According to BLYP, Al2SnSe (space group I-42d) (remark: doubtful: it includes the strain energy of another functional's geometry) has a formation energy per atom of -0.43 eV per atom.
At the DFT-r2SCAN level, Na4PtO4 (space group I4/m, tetragonal) shows a formation energy per atom of -1.28 eV per atom.
At the DFT-PBEsol level, HfZrRuRh (space group F-43m, cubic) (remark: without LO-TO splitting) shows a highest phonon wavenumber at q = 0 (without LO–TO splitting) of 199 cm⁻¹.
According to HSE06+D3(BJ), Ta replacing Sn (site 4 of 4) in Sn4S6SeTe (space group P3m1, trigonal) (1-in-16 replacement) has a DOS near EF (about ±0.4 eV) of 0.127 states/eV per atom.
According to DFT (LDA), Sb replacing Ir in RhIr2Te6 (space group C2/m, monoclinic) (1-in-12 replacement) has a DOS near EF (about ±0.4 eV) of 0.357 states/eV per atom.
According to PET-MAD-S 1.6 (machine-learned potential), a (0001)-oriented surface of Au (space group R-3m, rhombohedral) (7.1 Å thick film) has a surface energy σ of 0.77 J m⁻². Measurements on Au (Fm-3m) find a mean surface energy of 1.4 J/m² (solid-vapor).
According to r2SCAN+SOC, a (100)-oriented surface of In4SbTe3 (space group I4/mmm, tetragonal) (12.3 Å thick film) (remark: doubtful: it includes the strain energy of another functional's geometry) has a surface energy σ of 0.24 J m⁻².
According to DFT-r2SCAN, the (0001) surface of BaMn3As3 (space group P63/m) (4.1 Å film) (remark: doubtful) has a conduction band minimum below the vacuum level of 4.44 eV.
At the DFT-HSE06 level, Cu replacing Cd in ordered Mg0.75Cd0.25O (space group Pmn21, orthorhombic) (1-in-4 replacement) (remark: doubtful: it includes the strain energy of another functional's geometry) shows an energy of substitution of 1.34 eV.
According to DFT (LDA), a neutral missing Sc atom in RbScTe2 (space group P63/mmc, hexagonal) (supercell size: 32 atoms) has a largest local spin magnetic moment μ_spin of 0.075 μB.
According to DFT-PBEsol, CsLaSnF6 (space group P321, trigonal) has a formation energy per atom of -3.22 eV per atom.
At the DFT-HSE06 level, Rh replacing Si (site 2 of 2) in 4H-SiC (1-in-16 replacement) (remark: doubtful) shows a calculated largest Eg near the Fermi energy of 1.050 eV, a net spin magnetic moment per cell of 0.500 μB and a largest local spin magnetic moment μ_spin of 0.241 μB. As measured, undoped SiC (4H polytype, P63mc) has a band gap of 3.26 eV.
At the DFT-HSE06 level, FeCo4PdPt5Cu (space group Pm) (remark: doubtful: the cell isn't fully relaxed) shows a calculated energy band gap of 0.00 eV.
At the DFT-r2SCAN level, a neutral missing As atom in BiAs3 (space group R-3m, rhombohedral) (supercell size: 32 atoms) (remark: doubtful: it relaxed to a cell whose proportions differ from the given one's by over 8%) shows a DOS near EF (about ±0.4 eV) of 0.193 states/eV per atom.
According to r2SCAN+D4, a neutral missing P atom (site 1 of 2) in Ga6N3P2As (space group Pm, monoclinic) (24-atom cell, chemical potentials of the pure elements) has a formation enthalpy of 2.76 eV.
At the WC level, bcc Na shows a bulk modulus K of 9 GPa. Experiment gives it a bulk modulus of 6.8 GPa (experimental value quoted from Kittel's table).
At the DFT-r2SCAN level, the (100) surface of GeSc2Te4 (space group I-4m2) (8.8 Å film) shows a mean nearest-neighbour distance of 2.800 Å, an extent of the slab's atomic coordinates along the surface normal of 6.939 Å and a shortest nearest-neighbor distance of 2.668 Å.
At the TM level, Lu2O2Se (space group P-3m1) shows a calculated minimum vertical band gap of 1.984 eV.
According to SOGGA, Nb4AlC3 MAX phase has a DOS near EF (about ±0.4 eV) of 0.312 states/eV per atom.
At the SCAN+rVV10 level, a neutral missing Zn atom (site 3 of 3) in Mg3Cd2Zn3O8 (space group Cm, monoclinic) (supercell size: 32 atoms) shows a net spin magnetic moment per cell of 2 μB and a largest local spin magnetic moment μ_spin of 0.542 μB.
According to DFT-HSE06, the (11-20) surface of Sc2Te3 (space group R-3) (10.6 Å film) has a conduction band minimum below the vacuum level of 4.67 eV.
According to optB88-vdW, a neutral missing Al atom (next to 10 Al and 1 Ru) in RuNiAl12 (space group Amm2, orthorhombic) (supercell size: 42 atoms) has a DOS near EF (about ±0.4 eV) of 0.377 states/eV per atom.
According to DFT-r2SCAN, the neutral B interstitial in YCu6Ge2 (space group P4/mmm, tetragonal) (supercell size: 36 atoms) has a max. displacement of host atoms of 0.492 Å.
At the r2SCAN+D3(BJ)+SOC level, Nb2Ir2In (space group P4/mbm, tetragonal) shows a calculated energy band gap of 0.00 eV.